DFT results

compound, symmetry, system, method, remark, computed energy band gap [eV], expt.
tetragonal CaZnO2, "P4/mmm, no. 123", -, PBE0@PBE, -, 3.11, -
CsKLi2ZrSe4, P2, -, HSE06, -, 3.39, -
rhombohedral FrBe2BO3F2, "R32, no. 155", "biaxially strained by +2% in the (0001) plane, cell otherwise fixed", PBEsol, -, 5.48, -
GaAlS3, Cc, +1.5% uniaxial strain along [001], HSE06, -, 3.32, -
tetragonal Al2PBi, "I-42d, no. 122", uniaxial [001] strain of -3%, HSE06, -, 1.26, -
tetragonal InGaAlBP4, "I-4, no. 82", -, PBE0, -, 2.44, -
orthorhombic ScNbO4, "Cmc2_1, no. 36", -, WC, -, 3.08, "ScNbO4 (monoclinic wolframite-type, P2/c): band gap 4.8 eV (powder, UV-vis diffuse reflectance)"
2H-SnS2, "P-3m1, no. 164", [0001]–[11-20] shear strain: +2.25%, rVV10, -, 0.98, "unstrained SnS2 (CdI2 type, berndtite, P-3m1): band gap 2.2 eV"
Na2GeClBr3, Immm, -, WC, -, 1.12, -
tetragonal WPtAg, "P4/nmm, no. 129", "biaxial ε∥ = -1.2%, (001) plane", TM, -, 0.00, -
triclinic Li2ZnGeTe2Se2, "P1, no. 1", -, B3LYP, -, 2.55, -
rhombohedral Na3PSe3S, "R3m, no. 160", -, mBEEF, -, 2.21, -
tetragonal Tl2ZrBr5I, "I4mm, no. 107", in the Cs2ZrBr5I lattice, AM05, -, 2.13, -
cubic FeSi, "Pm-3m, no. 221", under an applied pressure of 6 GPa, GW (G0W0@PBEsol), -, 0.00, "FeSi (cubic B20, P213) at ambient pressure: band gap 0.07 eV (single crystal, infrared reflectivity)"
monoclinic Ti2HgBr4, "C2/m, no. 12", -, HSEsol, -, 0.71, -
Ge5Si2C, Cmm2, -, GFN1-xTB (tight binding), -, 0.00, -
monoclinic SbSBr, "C2/m, no. 12", under an applied pressure of 8 GPa, r²SCAN+D3(BJ), -, 1.37, SbSBr (Pnma) at ambient pressure: band gap 2.2 eV
tetragonal PoAlGaS4, "I-4, no. 82", -, HSE06, -, 2.54, -
In2Al4P5Sb, P3m1, -, B3PW91, -, 1.48, -
tetragonal GeSi3, "P-4m2, no. 115", -, GFN1-xTB (tight binding), doubtful: the gap is so narrow that the bands may be crossed or inverted, 0.14, -
rhombohedral MgCd2ZnTe4, "R3m, no. 160", -, LDA, -, 0.62, -
cubic BaAlF6, "Fm-3m, no. 225", -, HSEsol, -, 0.00, -
MgSc2Rh, P4mm, at 6 GPa, HSE06, -, 0.00, -
CsNaLiAs, R3m, -, OFR2, -, 0.19, -
cubic TaNbAl4, "F-43m, no. 216", -, SCAN, -, 0.00, -
α-cristobalite SiO2, -, -, HSE06, -, 7.40, SiO2 (phase not stated): band gap 9.0 eV (indirect)
BaO4Br2, Ccce, -, DD-r²SCANH, -, 4.81, -
monoclinic Mg2TiTaN4, "P2/m, no. 10", -, MS-PBEl, -, 0.00, -
cubic ScPdNi4, "F-43m, no. 216", "uniaxial ε_[110] = +3%, ε⊥ = 0", LDA, -, 0.00, -
YInGa2N4, I-4, -3.6% biaxial strain in the (001) plane, MS2, -, 1.54, -
Mo2H, C2/m, on the lattice of V2H, HSEsol, -, 0.00, -
hexagonal NaIrTe2, "P6_3/mmc, no. 194", "biaxially strained by +1.5% in the (0001) plane, cell otherwise fixed", PBEsol+SOC, -, 0.18, -